First-principles data

Sm4Ag3Zn (P4/mmm); r2SCAN; density ρ: 8.33 g/cc; E_compound − E_competing phases: 0 meV atom⁻¹; DOS at E_F: 0.71 per eV per atom
Tm4BS3 (R-3m); r2SCAN; bulk elastic modulus: 95 GPa
Sc5SeS5 (C2/m); phonons alone in r2SCAN, at 300 K; r2SCAN electron mean free path at 300 K, including any spin-orbit correction: 5.9 nm; phonon contribution to the electrical resistivity at 300 K at the r2SCAN level, with any spin-orbit coupling (SOC) correction included: 32.14 uOhm cm
KZnScTe3 (Cmcm), (010) face; r2SCAN; E_surf: 0.21 J m-2
NaGdTi2O6 (Pmn21); r2SCAN+U (remark: without LO-TO splitting); ω_max(Γ): 806 1/cm
SiPN3 (P21), element: P; PBEsol; site-averaged ³¹P magnetic shielding σ_iso: 321 ppm; spread of ³¹P isotropic shieldings across sites: 0 ppm
tetragonal Fe2B; G0W0@PBEsol; τ_e at 2 eV (G₀W₀, PBEsol starting point): 2.7 fs; inelastic mean free path λ for electrons at 2 eV from one-shot GW with a PBEsol starting point: 0.7 nm; inelastic mean free path λ for electrons at 5 eV from one-shot GW with a PBEsol starting point: 0.8 nm; quasihole lifetime at 2 eV from one-shot GW on top of PBEsol: 3.0 fs; inelastic mean free path λ_h for holes at 2 eV from one-shot GW with a PBEsol starting point: 0.6 nm; IMFP of majority-spin electrons relative to minority-spin electrons at 2 eV (single-shot GW, PBEsol orbitals): 5.8
BiInTe (P-3m1); r2SCAN+rVV10; net spin moment: 0.00 μB/atom
Ruddlesden-Popper Sr2TiO4 (I4/mmm); r2SCAN, Reuss's bound at 300 K; r2SCAN Reuss-averaged bulk modulus at 300 K: 131.2 GPa
FeIr3 (Pm-3m), (221) surface; r2SCAN; E_surf: 2.58 J m-2
TiMn2B4 (Immm); r2SCAN; site magnetic moment (max.): 2.36 μ_B; magnetization: 0.90 T; modulus of the electron spin polarization P(E_F): 2 %; energy of the lowest non-ferromagnetic order relative to the ferromagnetic state: 25 meV per magnetic atom
Na4GaAl2Si3O12Cl (Cc); HSE06; computed min. direct gap: 6.34 eV
Ga2Te3 (Cc); a thermal average over PBEsol's bands (fitted to HSE06's, with spin-orbit coupling); hole conductivity effective mass (HSE06 bands): 0.334 m0
ordered PdIn0.5Al0.5 (Fm-3m), (111) face; r2SCAN; E_surf: 1.21 J m-2
RbSrNb2O6 (P4/mmm); r2SCAN; mean atomic volume: 13.2 A^3/atom
Dy2(SeO4)3 (Pbcn), (100) surface; r2SCAN; E_surf: 0.47 J m-2
La3P2S (Immm); r2SCAN+rVV10; formation energy from the elements: -2.10 eV/atom
Zn3Al2SeS5 (Cm); HSE06; formation energy from the elements: -1.05 eV/atom
GdGaCl (R-3m); HSE06; computed bandgap energy: 0.00 eV
LuGaO3 (P63cm); r2SCAN; m*_DOS,e: 0.37 m0; hole DOS mass: 11.10 m0; smallest splitting between the lowest and next conduction bands near the conduction band minimum: 1.07 eV; smallest principal value of the conduction-band effective mass tensor: 0.37 m0; m*_e along the heaviest axis: 0.41 m0; absolute CBM offset between spin channels: 0.00 eV
Na3Sn4S8 (P2/m); r2SCAN+rVV10; formation energy from the elements: -0.77 eV/atom
Pd5CuIn2 (P4/mmm), (112) face; r2SCAN; E_surf: 1.30 J m-2
BiAlSeCl4 (I-4); r2SCAN+rVV10; rigidity modulus: 8 GPa; E: 21 GPa
GeSe2 (Ibam); HSE06; computed bandgap energy: 1.79 eV [lab value: GeSe2 (P21/c): band gap = 2.74 eV (at an unstated temperature)]
Nd5Mg2 (C2/c); r2SCAN; bulk elastic modulus: 34 GPa
NbVGeC (P-3m1); phonons alone in r2SCAN, at 300 K; r2SCAN electron mean free path at 300 K, including any spin-orbit correction: 5.0 nm; phonon contribution to the electrical resistivity at 300 K at the r2SCAN level, with any spin-orbit coupling (SOC) correction included: 30.61 uOhm cm
Ca3Ag3SiP2 (P-62m); r2SCAN; density ρ: 4.92 g/cc; E_compound − E_competing phases: 22 meV atom⁻¹; cohesive energy: 3.66 eV/atom; DOS at E_F: 0.23 per eV per atom
LaRhGe2 (Cmcm), (111) surface; r2SCAN; WF: 4.02 eV
CuHg2AlSe4 (I-42m); r2SCAN+rVV10; net spin moment: 0.00 μB/atom
rutile SnO2 (P42/mnm), temperature: 300; HSE06; phonon thermal conductivity along c at 300 K from Boltzmann transport calculations with the HSE06 hybrid functional: 61.23 W/(m·K) [lab value: thermal conductivity = 98 W/(m K) (along c, 300 K)]
Al4SnSb2Se (I-42m); r2SCAN+rVV10; largest principal value of the r2SCAN BTE lattice thermal conductivity tensor at 300 K: 21.36 W/(m·K)
Fe3Co5 (Cmmm), j: 0.3, double counting: fixed, bands: r2scan, kelvin: 600; r2SCAN+DMFT at 600 K with J = 0.3 eV and a fixed double counting, paramagnetic, with an assumed rate for phonons (remark: with mostly assumed scattering); DMFT resistivity in the paramagnetic state at 600 K: 26 uOhm cm